Simulation summary

Q: What does DFT-r2SCAN give for Ba4PtO6 in R-3c?
A: The cell volume per atom is 17.5 Å³ per atom.
When it is measured, the volume is 17.26 Å³/atom (diffraction).

Task: estimate the DFT-r2SCAN result for a (001)-oriented surface of CoPSe (cobalt phosphoselenide) in Pbca (ISPIN = 1).
Answer: surface formation energy 0.68 J/m^2

Task: estimate the HSEsol result for TlCuSc2O4 in P-3m1.
Answer: calculated direct band gap 0.83 eV, calculated E_g^SOC 0.58 eV, calculated density 6.59 g/cm³ and ΔE vs. competing phases 57 meV per atom

Task: estimate the DFT-HSE06 result for the calcium zinc tin oxide Ca₂ZnSn₂O₇ in Cmc2₁.
Answer: calculated energy band gap 3.78 eV